First-principles data

compound	symmetry	system	functional	remark	result	expt.
CsCaI₃	R3̄c	Se_I defect, site fraction 1/18	HSE06	-	mean distance from the doped site to its 2 nearest neighbours 2.898 Å	-
ordered PbS₀.₂₅Te₀.₇₅	C2/m	(100) slab, t_film = 7.3 Å	PBEsol	-	surface energy 0.6 J/m2	-
Ba3CaMg2	P4/mmm	-	r2SCAN	-	formation energy 0.0 eV/atom	-
YIn₃	C2/m	neutral In_Y defect (site 2 of 2), 36 atoms per supercell	r2SCAN	-	mean outward shift of the defect site's first shell of neighbours -0.040 Å; largest shift of a host atom 0.095 Å	-
HfNbCS	P6̄m2	Ta_Nb defect, site fraction 1/8	r2SCAN	-	substitution energy 0.2 eV	-
Pt₂Co₄NiAl₇	Pm	-	SevenNet-l3i5 (machine-learned potential)	-	formation energy -0.7 eV/atom	-
Ba2Pd4As3Bi	C222	-	r²SCAN+SOC	-	density of states within about 0.4 eV of the Fermi level 0.528 states/eV per atom	-
YPt₂Pd	P4/mmm	neutral V_Y defect, vs. pure elements, 32 atoms/cell	PBEsol	-	formation energy 5.8 eV	-
UCu₂Si₂	I4/mmm	(100) slab, t_film = 5.8 Å	LDA	doubtful: it includes the strain energy of another functional's geometry	surface energy 2.2 J/m2	-
CsTlIn2I4	P2/m	neutral In vacancy (site 1 of 2), 32-atom cell	PBEsol	doubtful	net spin moment of the cell 0.942 μB	-
Ca₂Ni₂Zn	Immm	neutral Ca_Zn defect, vs. pure elements, 40 atoms/cell	PET-OMat-S (machine-learned potential)	-	formation energy 1.4 eV	-
Ca4FeMnNiC5	Cm	-	PET-OMat-S (machine-learned potential)	-	shear modulus (Hill average) 29.84 GPa; Young's modulus (Hill average) 78.78 GPa; highest zone-centre vibration of the computed cell 1641 cm⁻¹; Poisson's ratio (Hill average) 0.320; longitudinal speed of sound in a polycrystal 5.800 km/s; transverse speed of sound in a polycrystal 2.985 km/s	-
ordered W₀.₂Mo₀.₈Se₂	Cm	ultrathin sheet, 2 layers thick	LDA	doubtful	electron affinity 4.2 eV	-
Zr₂PdSi₂	Immm	(100) slab, t_film = 7.6 Å	r²SCAN+SOC	-	calculated band gap 0.0 eV	-
CoPt₂Pd	R3̄m	(112̄0) slab, t_film = 4.1 Å	PBEsol	-	work function 5.0 eV	-
NbRhCo2	P4/mmm	-	LDA	-	density of states within about 0.4 eV of the Fermi level 0.986 states/eV per atom	-
ZnSn₂Bi	R3m	(112̄0) slab, t_film = 8.7 Å	PBEsol	-	surface energy 0.4 J/m2	-
SrB$_{2}$F$_{8}$	C2/m	Zn replacing B, site fraction 1/8	r²SCAN+D3(BJ)-ATM	-	substitution energy 6.5 eV	-
BaMg₂Ge₂	I4/mmm	-	PET-OMat-S (machine-learned potential)	-	volume 25 Å³/atom	volume 24.71 Å³/atom (diffraction)
NiSn₆Bi	C2/m	(110) slab, t_film = 3.4 Å	PBEsol	-	density of states within about 0.2 eV of the Fermi level 0.566 states/eV per atom	-
Co₃Pd	I4/mmm	-	PBEsol	-	elastic constant C13 177.7 GPa; elastic constant C33 321.6 GPa; elastic constant C44 139.5 GPa; largest spin moment on one atom 1.777 μB; Poisson's ratio (Hill average) 0.305	-
RbTiSe₂	-	slab model of the (001) surface, thickness ≈ 8 Å, indices referred to the ordered cell, Te substituted for the outermost Se	LDA	-	net magnetic moment 0.2 μB/atom	-
NaAg₃ZrSe₄	P4̄3m	neutral Se_Ag defect, 36 atoms per supercell	PBEsol	-	net spin moment of the cell 0.998 μB; largest spin moment on one atom 0.208 μB	-
CdTa₂O₆	C2/m	-	r2SCAN	-	shear modulus (Hill average) 53.05 GPa; Young's modulus (Hill average) 138.8 GPa; Poisson's ratio (Hill average) 0.308; longitudinal speed of sound in a polycrystal 4.945 km/s; transverse speed of sound in a polycrystal 2.602 km/s; elastic Debye temperature 364.4 K	-
C15 NbCr2	Fd-3m	As substituting for Cr, 1 in 16	MS1	-	density of states within about 0.4 eV of the Fermi level 0.888 states/eV per atom	-
CaPdF5	C2/c	O substituting for F (site 1 of 3), 10% O	AM05	-	calculated widest gap near the Fermi level 3.003 eV; calculated gap between filled and empty levels 0.283 eV	-
NaHgSe	C2/m	neutral Na_Hg defect, 24 atoms per supercell	r2SCAN	-	mean outward shift of the defect site's first shell of neighbours 0.317 Å; largest shift of a host atom 0.772 Å	-
LaNiCuSi₂	I4̄m2	(100) slab, t_film = 8.2 Å	r²SCAN+SOC	-	surface energy 1.6 J/m2	-
tetrataenite (NiFe)	-	Nb_Fe defect, site fraction 1/16	PET-OMat-S (machine-learned potential)	-	substitution energy 0.0 eV	-
NbMo₂Pt₄Al₄	Cm	neutral V_Mo defect (next to 6 Al and 6 Pt), 33 atoms per supercell	r2SCAN	doubtful: the average over energy may be far from the value at the Fermi level itself, and can even change the other way	density of states within about 0.4 eV of the Fermi level 0.494 states/eV per atom	-
Ni2SeTe2	P-1	(100) surface, 10.9 Å film	r2SCAN	-	work function 5.0 eV	-
PdAu₄Ag₄	I4/mmm	(001) slab, t_film = 8.0 Å	r²SCAN+D3(BJ)	-	surface energy 1.5 J/m2	-